First-principles data

With DFT (PBEsol), we obtain for cubic perovskite barium zirconium oxide (starting from the Pm-3m structure) a computed minimum vertical band gap of 3.357 eV. In the lab, BaZrO3 (Pm-3m) shows a smallest direct gap of 4.86 eV (cubic perovskite, UV-visible transmittance).